Simulation summary

| crystal | symmetry | case | method | remark | result | experiment |
|---|---|---|---|---|---|---|
| CsAuSeS | P2/m | 4 + 4 superlattice | DFT-HSE06 | - | calculated density 5.761 g/cm3; mean NN distance 2.726 angstrom; a-axis length 8.317 angstrom; lattice constant b 3.663 angstrom; length of lattice vector c 16.69 angstrom; conventional unit cell angle β 90.00 ° | - |
| ordered Ba0.5Sr0.5MgPH | P3m1 | 2:2 superlattice | DFT-HSE06 | - | orientationally averaged effective hole mass (harmonic average) 0.654 mₑ | - |
| ordered Ba0.5Sr0.5CaAg | Amm2 | 1:1 superlattice | DFT-r2SCAN | - | average volume per atom 36 Å^3/atom | - |
| TiTe | P-6m2 | - | DFT-HSE06 | - | computed bandgap 0.0 eV | - |
| In2Ag3Au3Sb2 | P21/m | 2 + 2 superlattice | PET-OMAD-S (machine-learned potential) | doubtful: it relaxed to a cell whose proportions differ from the given one's by over 8% | bulk modulus K 84 GPa | - |
| Ca2Cu2BiSb | P-4m2 | 1:1 superlattice | DFT-HSE06 | doubtful: it includes the strain energy of another functional's geometry | ΔH_f -0.7 eV atom⁻¹ | - |
| RuInSn | P4/mbm | 1:1 superlattice | DFT-PBEsol | - | D(E) averaged from about 0.4 eV below to about 0.4 eV above E_F 0.582 states/eV per atom | - |
| Ca2PtRhSi2 | P-4m2 | 1 + 1 superlattice | PET-OMat-S (machine-learned potential) | - | arithmetic mean of the Voigt and Reuss shear moduli 43.06 GPa; modulus of elasticity (Hill average) 105.3 GPa; maximum zone-centre vibrational frequency of the computational cell 318.6 1/cm; Poisson's ratio (Voigt–Reuss–Hill average) 0.223; polycrystalline P-wave velocity 4.494 km s⁻¹; transverse elastic wave velocity in the polycrystal 2.683 km s⁻¹ | - |
| Mg2TaPt3 | P4/mmm | - | DFT-HSE06 | - | computed bandgap 0.0 eV | - |
| L12 FePt3 | Pm-3m | - | PET-OMat-S (machine-learned potential) | not the ground state | average volume per atom 15 Å^3/atom | volume 14.42 Å³/atom (diffraction) |
| USi2 | I41/amd | - | DFT-r2SCAN | - | D(E) averaged from about 0.4 eV below to about 0.4 eV above E_F 1.866 states/eV per atom; arithmetic mean of the Voigt and Reuss shear moduli 76.67 GPa; modulus of elasticity (Hill average) 195.8 GPa; elastic constant C11 216.4 GPa; elastic constant C12 130.0 GPa; elastic constant C13 96.22 GPa | - |
| TiFe2Ga | P4/mmm | - | PBEsol+DMFT | - | largest persistent d-electron local moment in the paramagnet 0.373 Bohr magnetons; highest instantaneous on-site magnetic moment of the d electrons 1.727 Bohr magnetons; quasiparticle mass enhancement 1.492 | - |
| LaWFe | Imma | - | SevenNet-0 (machine-learned potential) | - | ΔH_f 0.2 eV atom⁻¹ | - |
| CuPtCo2O4 | P2/m | 1:1 superlattice | SCAN | doubtful: it includes the strain energy of another functional's geometry | ΔH_f -1.2 eV atom⁻¹ | - |
| A15 Nb3Te | - | - | AM05 | - | ΔH_f -0.2 eV atom⁻¹ | - |
| VMnCr | Cmmm | 1:1 superlattice | TM | doubtful: it includes the strain energy of another functional's geometry | ΔH_f -0.1 eV atom⁻¹ | - |
| Zr8TeSe2S | P2/m | 2 + 2 superlattice | DFT-HSE06 | - | computed bandgap 0.0 eV | - |
| ordered TaMo1.5W1.5 | Pmmn | 2:2 superlattice | DFT-r2SCAN | - | calculated density 15.38 g/cm3; mean NN distance 2.757 angstrom; a-axis length 4.513 angstrom; lattice constant b 6.375 angstrom; length of lattice vector c 9.018 angstrom; mean separation ⟨d⟩ between molybdenum and its 8 closest neighbors 2.760 angstrom | - |
| PbAt2 | - | nanosheet, two monolayers stacked with a 180° twist, astatine above astatine | rev-vdW-DF2 | - | ionization energy 6.0 eV | - |
| orthorhombic Ga2Se3 | Imm2 | - | r2SCAN+D4 | - | average volume per atom 25 Å^3/atom | Ga2Se3 (Cc): volume 24.56 Å³/atom (diffraction) |
| Ti4CdAu | Pmmn | 2:2 superlattice | DFT-PBEsol | doubtful: it relaxed to a cell whose proportions differ from the given one's by over 8% | Debye temperature Θ_D from the average sound velocity 294.9 K | - |
| TiSeS | Imma | 1:1 superlattice | DFT-PBEsol | - | D(E) averaged from about 0.4 eV below to about 0.4 eV above E_F 0.282 states/eV per atom | - |
| InBiSe2 | R-3m | - | r2SCAN+D3(BJ) | - | computed bandgap 0.0 eV | - |
| CoNiPdInSb | Pmc2_1 | 2:2 superlattice | PET-OMat-S (machine-learned potential) | - | average volume per atom 17 Å^3/atom | - |
| Al2SnBi2 | I4/mmm | - | DFT-r2SCAN | doubtful: it relaxed to a cell whose proportions differ from the given one's by over 8% | average volume per atom 27 Å^3/atom | - |
| Sr2LiCuP2 | Pmm2 | 1:1 superlattice | PET-OMat-S (machine-learned potential) | - | arithmetic mean of the Voigt and Reuss shear moduli 36.18 GPa; modulus of elasticity (Hill average) 87.87 GPa; Poisson's ratio (Voigt–Reuss–Hill average) 0.214; polycrystalline P-wave velocity 5.042 km s⁻¹; transverse elastic wave velocity in the polycrystal 3.041 km s⁻¹; Debye temperature Θ_D from the average sound velocity 358.5 K | - |
| 3R-NbS2 | R3m | - | PBEsol+DMFT | - | largest persistent d-electron local moment in the paramagnet 0.255 Bohr magnetons; highest instantaneous on-site magnetic moment of the d electrons 1.690 Bohr magnetons; quasiparticle mass enhancement 1.180 | - |
| VSnO4 | P-42_1m | 2:2 superlattice | MACE-MPA-0 (machine-learned potential) | - | average volume per atom 11 Å^3/atom | - |
| Co2GaGe | Fm-3m | - | DFT-r2SCAN | - | total magnetic moment per atom 0.4 μ_B/atom | - |
| Cr4Ga | I4/m | - | DFT (LDA) | - | average volume per atom 11 Å^3/atom | - |
| ordered AlSb0.5As0.5 | Cmmm | 1:1 superlattice | DFT-PBEsol | - | orientationally averaged effective hole mass (harmonic average) 0.348 mₑ; arithmetic mean of the Voigt and Reuss shear moduli 20.54 GPa; modulus of elasticity (Hill average) 54.94 GPa; maximum zone-centre vibrational frequency of the computational cell 360.7 1/cm; median optical transition energy 3.795 eV; Poisson's ratio (Voigt–Reuss–Hill average) 0.337 | - |
| LuOBr | - | nanosheet, parallel-stacked bilayer, Br on top of O | DFT (LDA) | - | computed bandgap 3.6 eV | - |